Computed values

As measured, unstrained MgB4 (Pnma) has a volume of 9.04 Å³/atom (diffraction). According to DFT-r2SCAN, MgB4 (Pnma, orthorhombic) (+3.6% equibiaxial strain in (001)) has a mean atomic volume of 9.3 Å^3/atom.